Simulation summary

We ran r²SCANh on BaS2 [C2/c] and found that its calculated energy gap is 2.6 eV. Measurements on BaS2 (C2/c) find a band gap of 2.72 eV (nanostructure, diffuse reflectance).
We ran HSE06 on tetragonal MgHg2Cd2Te5 [I-4m2] and found that its calculated energy gap is 1.1 eV.
When monoclinic PbPr2Si2S8 [Cc] is calculated with GW (G0W0 from HSE06) (remark: 4f levels left out), the calculated energy gap is 3.9 eV.
When orthorhombic Tl2Ag2GeTe4 [Fmm2] is calculated with HSE06 with spin-orbit coupling, the calculated energy gap is 0.4 eV.
We ran HSE06 on Sr3V2O8 [R-3m] and found that its calculated energy gap is 5.3 eV. In the lab, it shows a band gap of 3.45 eV (powder, 295 K, UV-visible diffuse reflectance).
We ran HSE06 on tetragonal FeSbO4 [I4_1md] and found that its calculated energy gap is 2.9 eV.
When cubic Rb2Pb2S3 [I2_13] is calculated with GW (G0W0 from HSE06), the calculated energy gap is 2.8 eV.
When luzonite Cu3AsS4 is calculated with HSE06 with spin-orbit coupling, the calculated energy gap is 0.7 eV. In the lab, Cu3AsS4 (I-42m) shows a band gap of 1.2 eV.
We ran HSE06 on hexagonal LiTcO4·3H2O [P6_3mc] and found that its calculated energy gap is 5.0 eV.
When orthorhombic Sr3Sn2O7 [Cmcm] is calculated with G0W0 with spin-orbit coupling, the calculated energy gap is 4.7 eV.
We ran rev-vdW-DF2 on monoclinic TeCl [C2/m] and found that its calculated energy gap is 0.7 eV.
When Zn4BeS5 [I-4] is calculated with HSE06, the calculated energy gap is 3.9 eV.
When ScGaO3 [C2/m] is calculated with G0W0 with spin-orbit coupling, the calculated energy gap is 6.0 eV.
We ran G0W0 with spin-orbit coupling on claudetite I (As2O3) and found that its calculated energy gap is 6.0 eV. In the lab, As2O3 (P21/c) shows a band gap of 4.0 eV (monoclinic).
We ran HSE06 on K2Te [Fm-3m] and found that its calculated energy gap is 3.0 eV.
When tetragonal Mg3BN3 [P4/mmm] is calculated with DD-r²SCANH, the calculated energy gap is 2.0 eV.
We ran r2SCAN on triclinic Y3Fe4Al2 [P-1] and found that its calculated energy gap is 0.0 eV.
When elpasolite Cs2KInF6 [Fm-3m] is calculated with HSE06, the calculated energy gap is 7.8 eV.
We ran evGW0 on CsK2Au3Sb2 [R-3m] and found that its calculated energy gap is 1.7 eV.
When rhombohedral Rb2Sr3I8 [R-3m] is calculated with HSE06, the calculated energy gap is 5.0 eV.
We ran r²SCAN+rVV10 on Na3AlH6 [P21/c] and found that its calculated energy gap is 3.6 eV.
When Hf4Ni3P8 [P-4m2] is calculated with r2SCAN, the calculated energy gap is 0.0 eV.
We ran HSE06 on GaV3O9 [C2/c] and found that its calculated energy gap is 4.0 eV.
We ran HSE06 on orthorhombic Al2GeO5 [Cmcm] and found that its calculated energy gap is 6.0 eV.